DFT results

Compound	Space group	System	Functional	Remark	Result	lab value
Ge4Sn3Te7	C2/m, no. 12	-	DFT (PBE)	-	mean atomic volume 29.6 Å³/atom	-
ordered SrZr0.5Ti0.5O3	P4/mmm, no. 123	P = 5 GPa	DFT (PBE)	doubtful	reciprocal of the direction-averaged inverse hole effective mass 1.296 m₀	-
GeNi2Ru	Fm-3m, no. 225	using the RuNi2Cd cell parameters	DFT (PBEsol)	-	total magnetic moment per atom 0.20 μB per atom	-
VCrB7C	Pm	+0.75% biaxial strain in the (001) plane	DFT (PBE)	-	DOS near EF (about ±0.2 eV) 0.125 states/eV per atom	-
Mn2Ir3Ni3	P4mm	-	r2SCAN meta-GGA	-	DOS near EF (about ±0.2 eV) 0.707 states/eV per atom; spin polarization near the Fermi level 23.85 %; largest single-site spin moment (m_max) 3.423 μB	-
2H-SZn	-	-	DFT (PBEsol)	-	total (electronic + ionic) dielectric constant 8.9	SZn (phase not stated): static permittivity 8.3 (bulk value)
AgCoCuSn	F-43m, no. 216	P = 2.5 GPa	DFT (PBEsol)	doubtful	largest single-site spin moment (m_max) 0.543 μB	-
NbIr	P4/mmm	-	DFT (PBEsol)	-	mean atomic volume 15.6 Å³/atom	volume 15.65 Å³/atom (diffraction)
NbO3Pb	Pm-3m, no. 221	-2.4% biaxial strain parallel to (001)	PET-OMAD-S (machine-learned potential)	-	elastic strain energy 18.67 meV per atom; mean in-plane stress σ∥ (positive = tensile) -9.998 GPa	-
CsCl-type TiZn	-	-1.6% biaxial strain parallel to (001)	r2SCAN meta-GGA	-	calculated energy gap 0.00 eV	-
AlNi3	Fm-3m, no. 225	P = 3 GPa	MACE-MPA-0 (machine-learned potential)	without LO-TO splitting	top zone-centre optical mode 312 cm-1	-
O6Si2Ti	C2, no. 5	uniaxial strain ε = -1% along [010]	LAK	-	calculated Eg (direct) 4.877 eV	-
AuTlTe2	I-4m2	-1.5% biaxial strain in the (001) plane	MACE-MPA-0 (machine-learned potential)	without LO-TO splitting	top zone-centre optical mode 111 cm-1	-
C5HfTi3W	R3m, no. 160	-1% biaxial strain parallel to (0001)	r2SCAN meta-GGA	-	DOS near EF (about ±0.2 eV) 0.192 states/eV per atom	-
N5Sc4Y	R-3m, no. 166	-1.6% biaxial strain parallel to (10-10)	PET-MAD-S 1.6 (machine-learned potential)	-	mean atomic volume 11.6 Å³/atom	-
NaO	P-62m	-	DFT (PBE)	-	lowest zone-centre optic mode frequency (negative when imaginary) 137.9 cm-1; ε∞ (isotropic average) 2.475; direction-averaged n(0) 1.573; extraordinary minus ordinary refractive index 0.139	-
LiCuVO4	Imma	-1.5% biaxial strain in the (010) plane	MACE-MPA-0 (machine-learned potential)	-	elastic strain energy 2.164 meV per atom; mean in-plane stress σ∥ (positive = tensile) -2.174 GPa	-
As2Ni	C2/c, no. 15	-	DFT-LDA	-	calculated Eg (direct) 0.524 eV	As2Ni (β, rammelsbergite, marcasite type, Pnnm): band gap 0.05 eV (ceramic, approximate thermal gap from 400-500 K data, sintered sample, resistivity versus temperature)
AuP2SbSe6	C2	-	r2SCAN+D3(BJ)	-	reciprocal of the direction-averaged inverse hole effective mass 0.809 m₀	-
ordered GeS0.25Se0.75	Pm, no. 6	-	DFT-LDA	-	reciprocal of the direction-averaged inverse hole effective mass 0.354 m₀	-
VNbCP	P-6m2	-2.4% biaxial strain in the (10-10) plane	DFT (PBEsol)	-	mean atomic volume 11.7 Å³/atom	-
NdMn2Si2	I4/mmm	+0.75% uniaxial strain along [110]	MACE-MPA-0 (machine-learned potential)	-	mean atomic volume 16.8 Å³/atom	unstrained NdMn2Si2 (I4/mmm): volume 16.98 Å³/atom (diffraction)
ZnSiN2	R3m	-	GW (G₀W₀@PBE)	-	calculated energy gap 1.99 eV	-
Ag2CMg2O	R3m, no. 160	-	DFT (PBE)	-	DOS near EF (about ±0.2 eV) 0.233 states/eV per atom	-